Simulation summary

## YCl₃ (yttrium chloride) [C2/m]
HSE06 results
atomic volume: 35.5 Å³ per atom
experiment: volume = 31.05 Å³/atom (diffraction)

## CdI2-type titanium ditelluride
PBE+D3 results
atomic volume: 25.2 Å³ per atom
experiment: volume = 26.76 Å³/atom (diffraction)

## Ta₂NiS₅ (tantalum nickel sulfide) [Cmcm]
RPBE results
remark: it relaxed far from the starting structure
atomic volume: 26.2 Å³ per atom

## VCl₃ (vanadium(III) chloride) [R-3]
PBE results
atomic volume: 28.3 Å³ per atom
experiment: volume = 22.62 Å³/atom (diffraction)

## PtAs₂ (platinum diarsenide) [Pa-3]
r²SCAN results
atomic volume: 18.1 Å³ per atom
experiment: volume = 17.70 Å³/atom (diffraction)

## CaPtO3 [Cmcm]
PBE+D3 results
atomic volume: 11.5 Å³ per atom
experiment: volume = 11.40 Å³/atom (diffraction)

## cubic rubidium sulfide
PBE results
atomic volume: 40.0 Å³ per atom
experiment: volume = 37.31 Å³/atom (diffraction)

## alpha-tantalum hemicarbide [P-3m1]
r²SCAN0 results
atomic volume: 13.7 Å³ per atom
experiment: volume = 13.77 Å³/atom (293 K, diffraction)

## PtHg [P4/mmm]
rVV10 results
atomic volume: 18.7 Å³ per atom
experiment: volume = 16.88 Å³/atom (diffraction)

## B2 RuSc [Pm-3m]
r²SCAN results
atomic volume: 16.3 Å³ per atom
experiment: volume = 16.43 Å³/atom (diffraction)

## monoclinic HfO2 [P21/c]
r²SCAN0 results
atomic volume: 11.4 Å³ per atom
experiment: volume = 11.53 Å³/atom (diffraction)

## SbTeI (antimony telluroiodide) [C2/m]
rVV10 results
atomic volume: 36.9 Å³ per atom
experiment: volume = 34.63 Å³/atom (diffraction)

## L21 TiRu₂Ge
revPBE results
atomic volume: 14.2 Å³ per atom

## kosmochlor (CrNaSi₂O₆)
BEEF-vdW results
atomic volume: 10.9 Å³ per atom
experiment: volume = 10.50 Å³/atom (297 K, diffraction)

## half-Heusler SnPtHf
PET-MAD (a learned potential that was trained on r²SCAN), at its own relaxed structure and not DFT's results
atomic volume: 21.2 Å³ per atom
experiment: volume = 20.94 Å³/atom (diffraction)

## half-Heusler NiTiSb
MS2 results
atomic volume: 17.0 Å³ per atom
experiment: volume = 16.92 Å³/atom (diffraction)